Q: What does PBE give for the (010) surface of orthorhombic AuCuIn$_{8}$ (C222, No. 21) (6.1 Å film)?
A: The theoretical VBM–CBM gap is 0.00 eV.

Task: estimate the PBE result for the (11$\bar{2}$0) surface of trigonal B$_{2}$NP (P3m1, No. 156) (8.6 Å film).
Answer: theoretical VBM–CBM gap 0.79 eV

Task: estimate the AM05 result for the (10$\bar{1}$0) surface of trigonal MnFeTe$_{2}$ (P$\bar{3}$m1, No. 164) (14.1 Å film).
Answer: theoretical VBM–CBM gap 0.00 eV

Task: estimate the HSE06@PBE result for the (11-20) surface of α-GeTe (R3m) (12.5 Å film).
Answer: theoretical VBM–CBM gap 0.91 eV
Measurements on bulk GeTe (R3m) find an optical gap of 0.5 eV.

Task: estimate the PBE0@PBE result for a free-standing 2D crystal of ordered Ge$_{0.5}$Si$_{0.5}$P.
Answer: theoretical VBM–CBM gap 3.12 eV

Task: estimate the PBEsol result for the (100) surface of orthorhombic ordered Mo$_{0.5}$W$_{0.5}$Si$_{2}$ (Cmmm, No. 65) (4.5 Å film).
Answer: theoretical VBM–CBM gap 0.00 eV

Q: What does HSE06@PBE give for the (001) surface of monoclinic zirconium oxide (P2$_{1}$/c, No. 14) (10.4 Å film)?
A: The theoretical VBM–CBM gap is 5.44 eV.
In the lab, bulk ZrO2 (monoclinic, P21/c) shows a band gap of 5.83 eV (direct).

Task: estimate the HSE06@PBE result for the (001) surface of monoclinic Zn$_{2}$Te$_{3}$O$_{8}$ (C2/c, No. 15) (5.8 Å film).
Answer: theoretical VBM–CBM gap 4.88 eV
Experimentally, bulk Zn2Te3O8 (C2/c) has a band gap of 3.75 eV (single crystal, optical absorption).

Q: What does HSE06 give for a free-standing 2D crystal of rhombohedral BiSbSe$_{3}$ (R3m, No. 160) (3 layers)?
A: The theoretical VBM–CBM gap is 0.54 eV.

Q: What does HSEsol give for MoSn2 (P6222) (remark: doubtful: the step to a band edge, which was taken from another method's bands, may not hold here)?
A: The theoretical VBM–CBM gap is 0.75 eV.

Q: What does PBEsol give for the (010) surface of orthorhombic HfTiN (Cmmm, No. 65) (15.1 Å film)?
A: The theoretical VBM–CBM gap is 0.00 eV.

Q: What does LDA give for a slab model of the (100) surface of WGeSi (about 8 Å thick, with C for the outermost Ge)?
A: The theoretical VBM–CBM gap is 0.00 eV.

Q: What does rVV10 give for the (10$\bar{1}$0) surface of trigonal SiGe$_{5}$C$_{6}$ (P31m, No. 157) (4.8 Å film) (remark: doubtful: the gap is so narrow that the bands may be crossed or inverted)?
A: The theoretical VBM–CBM gap is 0.09 eV.

Q: What does HSE06 give for PdPt3S4 (Fmmm)?
A: The theoretical VBM–CBM gap is 1.07 eV.

Q: What does HSE06 give for triclinic ordered Cd$_{0.5}$Zn$_{0.5}$Br$_{2}$ (P$\bar{1}$, No. 2)?
A: The theoretical VBM–CBM gap is 4.09 eV.

Task: estimate the mBJ result for rhombohedral GaScIn$_{2}$O$_{6}$ (R3, No. 146).
Answer: theoretical VBM–CBM gap 4.33 eV